Within GGA-PBEsol, monoclinic Rh7Ir3 (C2/m) is found to have an average volume per atom of 13.7 Å^3/atom.
Within r²SCAN, scheelite-type CaZnF4 is found to have an average volume per atom of 12.7 Å^3/atom. As measured, it has a volume of 13.00 Å³/atom (diffraction).
tetragonal SrSmAlO4 (I4mm) was studied in r²SCAN, where its formation enthalpy equals -3.45 eV per atom.
Within r²SCAN, an orthorhombic Ca3Pt2Cu(101) slab (Pnma) is found to have a work function φ of 2.72 eV.
Within r²SCAN, tetragonal U2Ni2Sn (P4/mbm) is found to have a max. atomic moment of 2.00 μB, a volume magnetization μ_0M of 0.00 T, a magnitude of the spin polarization at the Fermi level of 0.00 % and a lowest energy among non-FM spin configurations, referenced to FM of -27 meV per magnetic atom.
Within r²SCAN, Sc4Se2S3 (C2/m) is found to have an average volume per atom of 20.4 Å^3/atom.
A neutral Gd monovacancy in Gd-211 (Gd-211) was studied in r²SCAN, where its vacancy-induced change in total magnetic moment equals 6 μB.
rhombohedral Ba2BiNbO6 (R-3) was studied in r²SCAN, where its formation enthalpy equals -2.70 eV per atom.